DFT results

In experiments on Mg3NSb (Pm-3m), the smallest direct gap is 1.3 eV (film, 295 K, optical absorption onset). cubic antiperovskite Mg3NSb was studied in DD-r2SCANH, where its theoretical band gap equals 1.51 eV.
rhombohedral ordered Hg0.4Zn0.6Se0.4Te0.6 (R3m) (in the Cd2Zn3Se2Te3 lattice) was studied in HSE06 hybrid DFT, where its theoretical band gap equals 0.28 eV.